How well do first-principles methods describe ScMn2NbO6 (R3)?

Lattice constant c: calculated: PBE+U 14.38 Å | measured: 14.179 Å (synchrotron powder X-ray diffraction at room temperature)
Lattice constant a: calculated: PBE+U 5.388 Å | measured: 5.326 Å (synchrotron powder X-ray diffraction at room temperature)